When VTiBa₂S₆ in P-3m1 ((0001) biaxial strain, ε = -1%) is calculated with GGA-PBE, the lattice constant a is 6.719 Å, the c lattice constant is 5.681 Å, the volumetric mass density is 4.230 g/cm³, the average nearest-neighbor distance is 2.581 Å, the smallest first-neighbour distance of barium is 3.360 Å and the distance from Ba to its farthest first-shell neighbor is 3.497 Å.
When ZrSc₂GeO₇ in Cmc2₁ is calculated with GGA-PBE, the lattice constant a is 3.521 Å, the b-axis length is 28.95 Å, the c lattice constant is 5.262 Å, the volumetric mass density is 4.530 g/cm³ and the average nearest-neighbor distance is 1.953 Å.
When FeCa₃Ge₂O₈ in C2/c is calculated with PBE+U, the lattice constant a is 9.969 Å, the b-axis length is 5.488 Å, the c lattice constant is 13.51 Å and the conventional unit-cell parameter β is 90.50 deg.
We ran r²SCAN on Co₆HfGe₃Si₃ in P-6m2 (at p = 6 GPa) and found that its lattice constant a is 4.873 Å, its c lattice constant is 7.555 Å, its volumetric mass density is 8.917 g/cm³, its average nearest-neighbor distance is 2.360 Å and its average distance from the Hf site to its 20 nearest neighbors is 2.965 Å.
When cubic CsO4Cl in F-43m (+2.4% biaxial strain in the (111) plane) is calculated with GGA-PBE, the lattice constant a is 8.148 Å, the volumetric mass density is 2.858 g/cm³, the average nearest-neighbor distance is 1.790 Å, the smallest first-neighbour distance of cesium is 3.405 Å, the distance from Cs to its farthest first-shell neighbor is 3.474 Å and the ε_⊥ (normal to the (111) plane) is -2.513 %. As measured, unstrained CsO4Cl (Pnma) has a density of 3.327 g/cm³ (298 K). As measured, unstrained CsO4Cl (cubic, F-43m) has a = 7.97 Å (high-temperature phase, above 220 C).
When SrCaNb2O6 in P4/mmm is calculated with GGA-PBEsol, the lattice constant a is 4.003 Å, the c lattice constant is 7.984 Å, the volumetric mass density is 5.315 g/cm³ and the average nearest-neighbor distance is 2.159 Å.
When PdAuSn8 in C222 is calculated with LDA, the lattice constant a is 6.404 Å, the b-axis length is 11.44 Å, the c lattice constant is 6.439 Å, the volumetric mass density is 8.822 g/cm³, the average nearest-neighbor distance is 2.773 Å and the smallest first-neighbour distance of palladium is 2.763 Å.
When GeBiSbS₄ in R3m is calculated with rev-vdW-DF2, the lattice constant a is 3.912 Å, the c lattice constant is 37.72 Å, the volumetric mass density is 5.297 g/cm³, the average nearest-neighbor distance is 2.693 Å, the smallest first-neighbour distance of bismuth is 2.752 Å and the distance from Bi to its farthest first-shell neighbor is 2.926 Å.
When ordered Sc₀.₅In₀.₅N in R-3m (uniaxial strain ∥ [1-100]: +4.5%) is calculated with GGA-PBE, the lattice constant a is 3.388 Å, the c lattice constant is 15.66 Å, the volumetric mass density is 6.186 g/cm³, the average nearest-neighbor distance is 2.274 Å, the smallest first-neighbour distance of nitrogen is 2.257 Å and the distance from N to its farthest first-shell neighbor is 2.459 Å.
When CaPd2Ge2 in I4/mmm is calculated with GGA-PBEsol, the lattice constant a is 4.277 Å, the c lattice constant is 10.07 Å, the volumetric mass density is 7.178 g/cm³ and the average nearest-neighbor distance is 2.644 Å. In experiments on it, a = 4.322, c = 9.967 Å (ThCr2Si2-type tetragonal, 300 K, powder XRD).
When PdRb₂F₆ in Fm-3m is calculated with GGA-PBEsol, the lattice constant a is 8.559 Å, the volumetric mass density is 4.146 g/cm³ and the average nearest-neighbor distance is 2.172 Å. Experiment gives PdRb2F6 (Fm-3m) a = 8.57 Å (diffraction).
We ran GGA-PBE on MnVO3 in R-3 and found that its lattice constant a is 5.026 Å, its c lattice constant is 14.19 Å, its volumetric mass density is 4.938 g/cm³, its average nearest-neighbor distance is 1.920 Å, its smallest first-neighbour distance of manganese is 2.037 Å and its distance from Mn to its farthest first-shell neighbor is 2.216 Å.
When RuCo3Si8 in R-3m (at 8 GPa) is calculated with r²SCAN, the lattice constant a is 3.707 Å, the c lattice constant is 38.08 Å, the volumetric mass density is 5.525 g/cm³, the average nearest-neighbor distance is 2.263 Å, the smallest first-neighbour distance of silicon is 2.209 Å and the distance from Si to its farthest first-shell neighbor is 2.655 Å.
We ran GGA-PBE on SnAuIn₂ in P3m1 (remark: doubtful) and found that its lattice constant a is 3.621 Å and its c lattice constant is 9.142 Å.
When NaCl-type YSe is calculated with GGA-PBE, the lattice constant a is 5.771 Å, the volumetric mass density is 5.802 g/cm³ and the average nearest-neighbor distance is 2.885 Å. As measured, YSe (Fm-3m) has a = 5.75 Å (diffraction).
When WTaTiSi₆ in P2 (uniaxial strain ∥ [001]: +3%) is calculated with r²SCAN, the lattice constant a is 4.722 Å, the b-axis length is 6.468 Å, the c lattice constant is 4.857 Å, the volumetric mass density is 7.550 g/cm³, the average nearest-neighbor distance is 2.534 Å and the smallest first-neighbour distance of tungsten is 2.563 Å.
We ran GGA-PBEsol on LaYAl2O6 in I-42m (+1% uniaxial strain along [001]) and found that its lattice constant a is 5.241 Å, its c lattice constant is 7.614 Å, its volumetric mass density is 5.998 g/cm³, its average nearest-neighbor distance is 1.999 Å, its smallest first-neighbour distance of oxygen is 1.894 Å and its distance from O to its farthest first-shell neighbor is 1.903 Å.
We ran GGA-PBEsol on Sn4Ge2Se3Te3 in P3m1 and found that its lattice constant a is 4.219 Å, its c lattice constant is 20.98 Å, its volumetric mass density is 6.364 g/cm³, its average nearest-neighbor distance is 2.905 Å, its smallest first-neighbour distance of tellurium is 2.877 Å and its distance from Te to its farthest first-shell neighbor is 3.221 Å.
When ZnLa in Pm-3m is calculated with GGA-PBEsol, the lattice constant a is 3.689 Å, the volumetric mass density is 6.758 g/cm³ and the average nearest-neighbor distance is 3.195 Å. Measurements on it find a = 3.76 Å (B2).
When WAg in Pmma is calculated with r²SCAN, the lattice constant a is 4.605 Å, the b-axis length is 2.720 Å, the c lattice constant is 5.232 Å, the volumetric mass density is 14.79 g/cm³ and the average nearest-neighbor distance is 2.690 Å.
We ran PBE+D3(BJ) on alpha-SnO in P4/nmm and found that its lattice constant a is 3.837 Å, its c lattice constant is 4.758 Å, its volumetric mass density is 6.387 g/cm³, its average nearest-neighbor distance is 2.241 Å, its smallest first-neighbour distance of oxygen is 2.241 Å and its distance from O to its farthest first-shell neighbor is 2.241 Å. Experimentally, it has a = 3.802, c = 4.836 Å (tetragonal) and a density of 6.45 g/cm³ (tP4).
When spinel Ti₂MnO₄ is calculated with GGA-PBEsol, the lattice constant a is 8.465 Å, the volumetric mass density is 4.701 g/cm³, the average nearest-neighbor distance is 1.993 Å, the smallest first-neighbour distance of manganese is 1.975 Å and the distance from Mn to its farthest first-shell neighbor is 1.975 Å. As measured, it has a = 8.6 Å (spinel, powder) and a density of 4.37 g/cm³ (spinel, pycnometry).
When Co₂K₆O₅ in P4₂/mnm is calculated with PBE+U, the lattice constant a is 6.647 Å and the c lattice constant is 11.99 Å. Experimentally, it has a = 6.612, c = 11.844 Å (293 K, diffraction).
We ran GGA-PBE on Bi₂ZnBa₂ in Ibam ((010) biaxial strain, ε = +1.5%) and found that its lattice constant a is 7.491 Å, its b-axis length is 14.43 Å, its c lattice constant is 7.303 Å, its volumetric mass density is 6.378 g/cm³, its average nearest-neighbor distance is 3.120 Å and its smallest first-neighbour distance of zinc is 2.909 Å. When Bi2ZnBa2 (Ibam) is measured, a = 7.28, b = 14.325, c = 7.089 Å (200 K, diffraction, on the paper's own axes).